Calculated properties

r²SCAN+rVV10 run on h-boron nitride finished: lattice constant a = 2.501 Å, lattice constant c = 6.531 Å, density = 2.329 g/cm³, mean distance to the nearest neighbour = 1.444 Å, shortest distance from N to its first shell of neighbours = 1.444 Å, longest distance from N to its first shell of neighbours = 1.444 Å [expt.: a = 2.507 Å (hexagonal, h-BN, 297 K), density 2.3 g/cm³ (hexagonal, theoretical full density)]
HSE06 run on Si2CN4 (space group Aea2), -1.5% biaxial strain in the (010) plane finished: lattice constant a = 5.403 Å, lattice constant b = 13.98 Å, lattice constant c = 4.785 Å, density = 2.283 g/cm³, mean distance to the nearest neighbour = 1.486 Å, shortest distance from Si to its first shell of neighbours = 1.689 Å [expt.: Si2CN4 (Aea2): a = 5.44, b = 13.58, c = 4.81 Å (powder, diffraction, on the paper's own axes)]
r2SCAN run on tetragonal Ga₅IrZr (space group No. 123), -1% (001) biaxial strain finished: lattice constant a = 4.180 Å, lattice constant c = 6.741 Å, density = 8.912 g/cm³, mean distance to the nearest neighbour = 2.616 Å, shortest distance from Ir to its first shell of neighbours = 2.511 Å, longest distance from Ir to its first shell of neighbours = 2.511 Å
r2SCAN run on orthorhombic ZnCu₂GeSTe₃ (space group No. 38) finished: lattice constant a = 8.362 Å, lattice constant b = 8.262 Å, lattice constant c = 11.56 Å, density = 5.656 g/cm³, mean distance to the nearest neighbour = 2.406 Å, shortest distance from S to its first shell of neighbours = 2.257 Å
HSE06 run on trigonal BiK₃As₆Se₁₂ (space group No. 147) finished: lattice constant a = 9.874 Å, lattice constant c = 8.054 Å, density = 4.208 g/cm³, mean distance to the nearest neighbour = 2.559 Å [expt.: a = 9.748, c = 7.652 Å (single crystal)]
r²SCAN+D3(BJ) run on monoclinic Ta₄Se₃S₅ (space group No. 8), ordered, space group Cm, 58% unlike pairs finished: lattice constant a = 11.78 Å, lattice constant b = 6.809 Å, lattice constant c = 7.434 Å, density = 7.443 g/cm³, mean distance to the nearest neighbour = 2.493 Å, β of the conventional cell = 123.0 °
HSE06+D3 run on rhombohedral TiZr₂S₃Se₃ (space group No. 146), +0.5% strain applied along the [11-20] axis finished: lattice constant a = 6.301 Å, lattice constant c = 18.32 Å, density = 4.443 g/cm³, mean distance to the nearest neighbour = 2.504 Å, shortest distance from S to its first shell of neighbours = 2.447 Å, longest distance from S to its first shell of neighbours = 2.539 Å
PBEsol run on rhombohedral BiTaNa₂Se₆ (space group No. 148) finished: lattice constant a = 7.523 Å, lattice constant c = 15.78 Å, density = 5.860 g/cm³, mean distance to the nearest neighbour = 2.636 Å
r2SCAN run on monoclinic CaO₆Br₂ (space group No. 15) finished: lattice constant a = 11.57 Å, lattice constant b = 7.727 Å, lattice constant c = 7.738 Å, density = 3.609 g/cm³, mean distance to the nearest neighbour = 1.756 Å, β of the conventional cell = 128.1 °
HSE06+D3 run on triclinic C₉H₁₁ClN₂O (space group No. 2), at p = 1 GPa finished: lattice constant a = 6.878 Å, lattice constant b = 8.724 Å, lattice constant c = 8.694 Å, density = 1.473 g/cm³, mean distance to the nearest neighbour = 1.126 Å, shortest distance from O to its first shell of neighbours = 0.978 Å [expt.: C9H11ClN2O (P-1): a = 7.275, b = 8.882, c = 9.323 Å (single crystal, 293 K, single-crystal X-ray diffraction, on the paper's own axes)]
r²SCAN+D3(BJ) run on triclinic C₄N₅S₃ (space group No. 2) finished: lattice constant a = 4.154 Å, lattice constant b = 8.401 Å, lattice constant c = 9.912 Å, density = 2.193 g/cm³, mean distance to the nearest neighbour = 1.427 Å, shortest distance from S to its first shell of neighbours = 1.620 Å [expt.: a = 4.446, b = 8.407, c = 9.671 Å (single crystal, 293 K, single-crystal X-ray diffraction, on the paper's own axes)]
HSE06+D3 run on α-carbon monoxide finished: lattice constant a = 5.609 Å, density = 1.054 g/cm³, mean distance to the nearest neighbour = 1.131 Å, shortest distance from C to its first shell of neighbours = 1.131 Å, longest distance from C to its first shell of neighbours = 1.131 Å [expt.: a = 5.63 Å (α, solid, below 61.5 K), density 1.05 g/cm³ (solid, corrected to 0 K)]
HSE06 run on orthorhombic Sn₃Mg₄S₇ (space group No. 44), at p = 1 GPa finished: lattice constant a = 3.785 Å, lattice constant b = 5.521 Å, lattice constant c = 27.57 Å, density = 3.907 g/cm³, mean distance to the nearest neighbour = 2.620 Å, shortest distance from Mg to its first shell of neighbours = 2.531 Å
r2SCAN run on TaMo2B2 (space group P4/mbm), +2.4% biaxial strain in the (001) plane finished: lattice constant a = 6.237 Å, lattice constant c = 3.128 Å, density = 10.77 g/cm³, mean distance to the nearest neighbour = 2.244 Å, shortest distance from Mo to its first shell of neighbours = 2.394 Å, longest distance from Mo to its first shell of neighbours = 2.465 Å
PBEsol run on Ti3Cu4 (space group I4/mmm), +1.5% uniaxial strain along [110] finished: lattice constant a = 3.121 Å, lattice constant c = 19.44 Å, density = 6.975 g/cm³, mean distance to the nearest neighbour = 2.556 Å, shortest distance from Ti to its first shell of neighbours = 2.580 Å, longest distance from Ti to its first shell of neighbours = 3.121 Å [expt.: unstrained Ti3Cu4 (tetragonal, I4/mmm): a = 3.13, c = 19.94 Å]
r2SCAN run on Pb4Cd4S7Se (space group P3m1) finished: lattice constant a = 4.246 Å, lattice constant c = 31.11 Å, density = 5.408 g/cm³, mean distance to the nearest neighbour = 2.654 Å